DFT results

When AlB2-type TiB2 (P6/mmm) is calculated with PBEsol, the density is 4.592 g/cm³, the mean distance to the nearest neighbour is 1.949 Å, the lattice constant a is 3.018 Å, the lattice constant c is 3.186 Å and the mean distance from the Ti site to its 12 nearest neighbours is 2.361 Å. Experimentally, it has a density of 4.5 g/cm³ (pore-free) and a = 3.03, c = 3.23 Å.
When CaCdBr$_{4}$ (P2/m, monoclinic) (+1.5% uniaxial strain parallel to [001]) is calculated with HSE06@PBE, the calculated smallest direct gap is 4.101 eV.
We ran r2SCAN on InGaAl3P5 (No. 44) (-2.4% biaxial strain in the (010) plane) and found that its calculated band gap is 1.40 eV.
We ran PBE+D3(BJ) on NbWMo$_{2}$S$_{8}$ (Pmm2, orthorhombic) (-1% uniaxial strain parallel to [100]) and found that its volume is 17.4 Å³/atom.
When Mo2SSe3 (P-3m1) (+1.6% biaxial strain in the (0001) plane) is calculated with PET-OMat-S+D3(BJ) (machine-learned potential), the energy relative to the unstrained cell is 6.738 meV/atom and the mean in-plane stress, positive in tension is 3.453 GPa.
We ran HSE03 on a two-dimensional structure of Ga$_{2}$Te$_{2}$ClI and found that its calculated band gap is 2.39 eV.
When InTe (P6$_{3}$/mmc, hexagonal) (biaxially strained by -3.6% in the (0001) plane) is calculated with PBE+D3 (remark: without LO-TO splitting), the highest zone-center phonon frequency is 215 cm-1.
We ran LDA on Mn$_{2}$AgAl (P4/mmm, tetragonal) (ferromagnetic (001) sheets with alternating magnetization) and found that its density of states within about 0.4 eV of the Fermi level is 0.810 states/eV per atom, its largest spin moment on one atom is 2.505 μB and its energy relative to the ferromagnetic start is -4.15 meV per Mn atom.
We ran PBE on Li$_{2}$TlAl (Fm$\bar{3}$m, cubic) and found that its density is 5.575 g/cm³, its mean distance to the nearest neighbour is 2.873 Å, its lattice constant a is 6.636 Å and its mean distance from the Tl site to its 8 nearest neighbours is 2.873 Å.
When YGe$_{2}$TaO$_{8}$ (I$\bar{4}$m2, tetragonal) (at the lattice parameters of YSi$_{2}$TaO$_{8}$) is calculated with r2SCAN+rVV10, the calculated smallest direct gap is 4.754 eV.
We ran PET-OMat-S (machine-learned potential) on Zr$_{5}$Sn$_{3}$ (P6$_{3}$/mcm, hexagonal) and found that its elastic constant C44 is 43.40 GPa, its Poisson's ratio (Hill average) is 0.292, its longitudinal speed of sound in a polycrystal is 4.719 km/s, its transverse speed of sound in a polycrystal is 2.556 km/s and its elastic Debye temperature is 299.1 K.
We ran PBE on In$_{2}$PAs (R3m, rhombohedral) (biaxially strained by -1.2% in the (0001) plane) and found that its volume is 27.5 Å³/atom.